Simulation summary

Co₃PtSiS₂ (#166), at 15 GPa by RPBE -> DOS near EF (about ±0.2 eV) 0.878 states/eV per atom, spin polarization around the Fermi energy 10.96 %, highest spin magnetic moment among all atomic sites 0.433 μB
ReWNb₂Zr₂ (#12) by DFT (PBEsol) -> lowest zone-centre optic mode frequency (negative when imaginary) 123.5 cm⁻¹
CaH₁₂O₆Br₂ (#150), -0.5% uniaxial strain along [0001] by DFT (PBEsol) -> lowest zone-centre optic mode frequency (negative when imaginary) 62.91 cm⁻¹, ⟨ε∞⟩ 2.753, directionally averaged long-wavelength refractive index 1.659, birefringence Δn (ne − no) -0.051
MnFeTe2 (P-3m1), +1% biaxial strain in the (0001) plane, other dimensions held by MACE-MPA-0 (machine-learned potential) -> strain energy per atom 1.350 meV atom⁻¹, avg. in-plane stress (+ = tension) 1.044 GPa
W2SnS6 (P3m1) by PBE+D3(BJ) -> lattice parameter a 3.293 Å, unit cell dimension c 18.00 Å, crystal density 6.667 g/cc, mean nearest-neighbor separation 2.466 Å
MgSiO₃ (#8), +0.75% biaxial strain in the (100) plane by rigid-ion Morse (force field) -> average volume per atom 10.1 Å³ per atom [measured: unstrained MgSiO3 (Pbca): volume = 10.39 Å³/atom (diffraction)]
WNbS₂Se₂, 2D sheet, +0.8% biaxial strain in its plane by DFT (PBE) -> mean nearest-neighbor separation 2.479 Å, geometric thickness (center to center of the outermost atoms) 3.233 Å, minimum first-shell coordination distance d_min of Se 2.561 Å, longest Se–neighbour distance in the first coordination sphere 2.622 Å
Cu₃NbLi₄O₈ (#12), +3% biaxial strain in the (001) plane by DFT (PBEsol) (remark: doubtful) -> magnetic moment 0.18 μB/atom
YbNaS₂ (#166), on the lattice of NaYbSe2 by DFT (PBE) (remark: without LO-TO splitting) -> top zone-centre optical mode 248 cm⁻¹
Bi₂Al₂Li₃ (#12) by SevenNet-0 (machine-learned potential) -> bulk modulus B0 16 GPa
ordered Mg₀.₅Zn₀.₅O (#156), -1.5% biaxial strain in the (0001) plane by rigid-ion Morse (force field) -> strain energy per atom 2.735 meV atom⁻¹, avg. in-plane stress (+ = tension) -2.578 GPa
rocksalt AgCl by r2SCAN meta-GGA -> calculated minimum direct band gap 3.535 eV [measured: smallest direct gap = 5.1 eV (roughly, at an unstated temperature, from the absorption edge)]
SiSe₂ (#5) by DFT (PBE) -> harmonic mean of the directional hole effective masses 1.196 mₑ
Co₄WTi (#216) by DFT (PBEsol) -> DOS near EF (about ±0.2 eV) 1.584 states/eV per atom, spin polarization around the Fermi energy -10.66 %, highest spin magnetic moment among all atomic sites 0.316 μB
AuRb₃O₂ (#167) by MACE-MPA-0+D3(BJ) (machine-learned potential) -> average volume per atom 25.0 Å³ per atom
In5AlPSb5 (Cm), +2% uniaxial strain along [100] by DFT (PBE) -> strain energy per atom 1.844 meV atom⁻¹, stress along the uniaxial loading direction (positive for tension) 0.896 GPa
pyrochlore Ta₂Pb₂O₇ (#227) by DFT (PBEsol) -> calculated band gap 1.67 eV
WHf (#221), +0.8% biaxial strain in the (110) plane by DFT (PBEsol) -> DOS near EF (about ±0.2 eV) 1.540 states/eV per atom, mean Fermi velocity ⟨vF⟩ 5.085 10⁵ m/s, strain energy per atom 2.026 meV atom⁻¹, avg. in-plane stress (+ = tension) 2.203 GPa
Si₂GeO₆ (#5), -3% biaxial strain in the (001) plane, other dimensions held by HSE06 hybrid DFT -> calculated minimum direct band gap 6.722 eV
SnNiCuAg (#216) by r2SCAN meta-GGA -> DOS near EF (about ±0.2 eV) 0.392 states/eV per atom, mean Fermi velocity ⟨vF⟩ 8.563 10⁵ m/s
ordered Sn₁.₅Ge₁.₅N₄ (#146) by vdW-DF-cx (remark: doubtful: it includes the strain energy of another functional's geometry) -> ΔEf 0.03 eV/atom
Fe3CoB4 (Pm), -2.4% uniaxial strain along [010] by DFT (PBEsol) -> average volume per atom 7.6 Å³ per atom
TiO₂-II (#60), -3% biaxial strain in the (010) plane by GFN1-xTB (tight binding) -> strain energy per atom 15.52 meV atom⁻¹, avg. in-plane stress (+ = tension) -9.316 GPa
WZrTe₈ (#89), +2.4% uniaxial strain along [110] by DFT-LDA -> calculated band gap 0.00 eV